DFT results

| Crystal | Space group | System | Theory | Remark | Result | expt. |
|---|---|---|---|---|---|---|
| CsTlZrF6 | P312 | - | DFT-PBEsol | doubtful | unit cell dimension c 5.720 Å | - |
| GeSH2 | Cm | - | r²SCAN+rVV10 | doubtful: two programs disagree under rev-vdW-DF2 | unit cell dimension c 7.668 Å | - |
| CsPb2F5 | I4/mmm | under uniaxial strain of -1.6% in the [100] direction | DFT-r2SCAN | - | unit cell dimension c 13.87 Å; crystallographic density D_x 6.935 g cm⁻³; average nearest-neighbor distance 2.446 Å; shortest bond length from Pb to its first coordination sphere 2.327 Å; maximum first-shell Pb–neighbour separation r_max 2.408 Å; avg. transverse strain ε_T 0.447 % | - |
| CuCNS | P63mc | +0.5% biaxial strain in the (10-10) plane | DFT-r2SCAN | - | unit cell dimension c 10.97 Å; crystallographic density D_x 2.965 g cm⁻³; average nearest-neighbor distance 1.470 Å; shortest bond length from Cu to its first coordination sphere 1.887 Å; maximum first-shell Cu–neighbour separation r_max 1.887 Å; ε_zz (z normal to the (10-10) plane) -0.589 % | unstrained CuCNS (β, 2H, P63mc): a = 3.856, c = 10.97 Å (single crystal, X-ray diffraction); unstrained CuCNS (phase not stated): density 2843 kg/m³ (298 K) |
| WC-type ZrS | - | under biaxial strain of +1% in the (10-10) plane | DFT-r2SCAN | - | unit cell dimension c 3.497 Å; crystallographic density D_x 5.652 g cm⁻³; average nearest-neighbor distance 2.647 Å; shortest bond length from S to its first coordination sphere 2.647 Å; maximum first-shell S–neighbour separation r_max 2.658 Å; ε_zz (z normal to the (10-10) plane) -0.820 % | unstrained ZrS (P-6m2): a = 3.446, c = 3.445 Å (powder) |
| Ba2SeH2 | I4/mmm | under biaxial strain of +0.5% in the (100) plane | DFT-HSE06 | - | unit cell dimension c 13.91 Å; crystallographic density D_x 4.831 g cm⁻³; average nearest-neighbor distance 2.812 Å; shortest bond length from Ba to its first coordination sphere 2.639 Å; maximum first-shell Ba–neighbour separation r_max 2.644 Å; ε_zz (z normal to the (100) plane) -0.189 % | - |
| Fr2NbOF5 | I4mm | -3% uniaxial strain along [100] | DFT-r2SCAN | - | unit cell dimension c 10.02 Å; crystallographic density D_x 5.250 g cm⁻³; average nearest-neighbor distance 2.203 Å; shortest bond length from F to its first coordination sphere 1.954 Å; maximum first-shell F–neighbour separation r_max 2.090 Å; avg. transverse strain ε_T 1.194 % | - |
| Bi2O2Se | I4/mmm | under biaxial strain of +2% in the (100) plane | DFT-HSE06 | - | unit cell dimension c 12.49 Å; crystallographic density D_x 9.307 g cm⁻³; average nearest-neighbor distance 2.505 Å; shortest bond length from O to its first coordination sphere 2.301 Å; maximum first-shell O–neighbour separation r_max 2.334 Å; ε_zz (z normal to the (100) plane) -1.357 % | unstrained Bi2O2Se (tetragonal layered, I4/mmm): a = 3.88, c = 12.16 Å |
| Li2CdSnBr6 | R3 | under biaxial strain of -0.75% in the (10-10) plane | DFT-HSE06 | - | unit cell dimension c 19.21 Å; crystallographic density D_x 4.343 g cm⁻³; average nearest-neighbor distance 2.728 Å; shortest bond length from Cd to its first coordination sphere 2.755 Å; maximum first-shell Cd–neighbour separation r_max 2.845 Å; ε_zz (z normal to the (10-10) plane) 0.734 % | - |
| Al2Se5 | I4/m | -2% uniaxial strain along [100] | DFT-r2SCAN | - | unit cell dimension c 6.426 Å; crystallographic density D_x 4.305 g cm⁻³; average nearest-neighbor distance 2.450 Å; shortest bond length from Se to its first coordination sphere 2.414 Å; maximum first-shell Se–neighbour separation r_max 2.679 Å; avg. transverse strain ε_T -0.005 % | - |
| NbF4 | I4/mmm | -1% uniaxial strain along [100] | r²SCAN+rVV10 | - | unit cell dimension c 7.796 Å; crystallographic density D_x 4.387 g cm⁻³; average nearest-neighbor distance 1.937 Å; shortest bond length from F to its first coordination sphere 1.878 Å; maximum first-shell F–neighbour separation r_max 2.036 Å; avg. transverse strain ε_T 0.057 % | unstrained NbF4 (SnF4 type, I4/mmm): c = 8.162 Å; unstrained NbF4 (tetragonal, I4/mmm): density 4.01 g/cm³ (298 K) |
| KAg2SbSe4 | I-42m | +0.5% biaxial strain in the (100) plane | DFT-r2SCAN | - | unit cell dimension c 9.058 Å; crystallographic density D_x 4.954 g cm⁻³; average nearest-neighbor distance 2.651 Å; shortest bond length from K to its first coordination sphere 3.336 Å; maximum first-shell K–neighbour separation r_max 3.336 Å; ε_zz (z normal to the (100) plane) -0.584 % | - |
| Mg3AgGa2Al3 | P-62m | - | DFT-r2SCAN | doubtful: two programs disagree under PBEsol | unit cell dimension c 4.128 Å | - |
| Mg3RhCd2 | P4/mmm | - | DFT-PBEsol | doubtful | unit cell dimension c 10.19 Å | - |
| tetragonal KN3 | - | under uniaxial strain of -3% in the [100] direction | DFT-r2SCAN | - | unit cell dimension c 7.078 Å; crystallographic density D_x 2.088 g cm⁻³; average nearest-neighbor distance 1.609 Å; shortest bond length from N to its first coordination sphere 1.176 Å; maximum first-shell N–neighbour separation r_max 1.176 Å; avg. transverse strain ε_T 0.932 % | unstrained KN3 (I4/mcm): density 2.04 g/cm³ (293 K); unstrained KN3 (tetragonal, F5_2, I4/mcm): a = 6.09, c = 7.06 Å |
| Fr2AsOCl4F | I4mm | - | DFT-HSE06 | - | unit cell dimension c 10.78 Å; crystallographic density D_x 4.179 g cm⁻³; average nearest-neighbor distance 2.420 Å; shortest bond length from O to its first coordination sphere 1.651 Å; maximum first-shell O–neighbour separation r_max 1.651 Å | - |
| tetragonal SiS2 | - | under biaxial strain of +1.6% in the (100) plane | DFT-r2SCAN | - | unit cell dimension c 8.834 Å; crystallographic density D_x 2.236 g cm⁻³; average nearest-neighbor distance 2.140 Å; shortest bond length from Si to its first coordination sphere 2.138 Å; maximum first-shell Si–neighbour separation r_max 2.143 Å; ε_zz (z normal to the (100) plane) -0.709 % | unstrained SiS2 (I-42d): a = 5.42, c = 8.718 Å (X-ray diffraction); unstrained SiS2 (orthorhombic, Ibam): density 2.02 g/cm³ |
| La4Pd2Zn2BC | I4/mmm | under uniaxial strain of +2.4% in the [100] direction | DFT-r2SCAN | - | unit cell dimension c 8.048 Å; crystallographic density D_x 6.516 g cm⁻³; average nearest-neighbor distance 2.494 Å; shortest bond length from B to its first coordination sphere 1.939 Å; maximum first-shell B–neighbour separation r_max 1.939 Å; avg. transverse strain ε_T -0.864 % | - |
| VNbWC3 | I4mm | +1.5% uniaxial strain along [100] | DFT-r2SCAN | - | unit cell dimension c 13.03 Å; crystallographic density D_x 9.705 g cm⁻³; average nearest-neighbor distance 2.096 Å; shortest bond length from Nb to its first coordination sphere 2.103 Å; maximum first-shell Nb–neighbour separation r_max 2.304 Å; avg. transverse strain ε_T -0.403 % | - |
| ErFe2Si2 | I4/mmm | under biaxial strain of +2% in the (001) plane | DFT-PBEsol | doubtful | unit cell dimension c 9.303 Å; ε_zz (z normal to the (001) plane) -2.717 % | unstrained ErFe2Si2 (I4/mmm): a = 3.882, c = 9.876 Å (293 K, powder diffraction) |
| Ge3Si2C | P3m1 | -1% biaxial strain in the (10-10) plane | DFT-r2SCAN | - | unit cell dimension c 9.021 Å; crystallographic density D_x 4.417 g cm⁻³; average nearest-neighbor distance 2.151 Å; shortest bond length from Si to its first coordination sphere 1.881 Å; maximum first-shell Si–neighbour separation r_max 2.380 Å; ε_zz (z normal to the (10-10) plane) 0.595 % | - |
| BaSrMg4Ag6 | P6/mmm | +4.5% biaxial strain in the (10-10) plane | DFT-r2SCAN | - | unit cell dimension c 9.282 Å; crystallographic density D_x 5.423 g cm⁻³; average nearest-neighbor distance 2.965 Å; shortest bond length from Mg to its first coordination sphere 2.832 Å; maximum first-shell Mg–neighbour separation r_max 2.964 Å; ε_zz (z normal to the (10-10) plane) -3.049 % | - |
| 3R-MoSe2 | R3m | under uniaxial strain of -0.75% in the [11-20] direction | r²SCAN+D3(BJ) | - | unit cell dimension c 19.48 Å; crystallographic density D_x 6.900 g cm⁻³; average nearest-neighbor distance 2.522 Å; shortest bond length from Mo to its first coordination sphere 2.522 Å; maximum first-shell Mo–neighbour separation r_max 2.529 Å; avg. transverse strain ε_T 0.168 % | unstrained MoSe2 (3R, R3m): a = 3.292, c = 19.392 Å; unstrained MoSe2 (P63/mmc): density 6.9 g/cm³ |
| AuIrO2 | P63/mmc | - | DFT-HSE06 | doubtful: two programs disagree under PBEsol | unit cell dimension c 11.99 Å | - |